DFT results

compound & symmetry & theory & volume [Å³ per atom] & measured \\
\hline
SrPbCuO3 & C2/c & MACE-MPA-0 (machine-learned potential) & 15.3 & - \\
Sr2Zn3Al & P-6m2 & AM05 & 24.4 & - \\
CuGa2PS2 & I-4m2 & r²SCAN & 19.2 & - \\
Ti2VC & P63/mmc & r2SCAN+rVV10 & 13.2 & - \\
Zr2Nb2Ru & R3m & PET-OMAD-S (machine-learned potential) & 17.9 & - \\
SnSi2Ge3 & C2221 & mBEEF & 23.3 & - \\
Cu2ZnGeSe4 & Fmm2 & GGA-PBEsol & 21.4 & Cu2ZnGeSe4 (I-42m): volume = 21.73 Å³/atom (diffraction) \\
Cu2SiTe3 & Cc & GGA-PBEsol & 25.4 & - \\